First-principles data

DFT-r2SCAN run on hexagonal BeSe (P6_3/mmc, no. 194) finished: volume = 14.8 Å³ per atom
MACE-MPA-0 (machine-learned potential) run on MgZn7O8 (P3m1) finished: volume = 12.4 Å³ per atom
MACE-MPA-0 (machine-learned potential) run on orthorhombic Co7Ni5 (Pmm2, no. 25), +1% uniaxial strain parallel to [001] finished: volume = 11.0 Å³ per atom
N12 run on KInCl3 (R-3) finished: volume = 31.6 Å³ per atom
MACE-MPA-0+D3(BJ) (machine-learned potential) run on HgI (I4/mmm) finished: volume = 36.3 Å³ per atom [experiment: volume = 34.92 Å³/atom (150 K, diffraction)]
vdW-DF-cx run on tetragonal Sr4PBiS (I4mm, no. 107) finished: volume = 34.5 Å³ per atom
DFT-PBEsol run on orthorhombic NiCu6 (Fmmm, no. 69) finished: volume = 11.2 Å³ per atom
DFT-PBEsol run on monoclinic CsNaZnS2 (C2/c, no. 15), -3% uniaxial strain parallel to [100] finished: volume = 25.6 Å³ per atom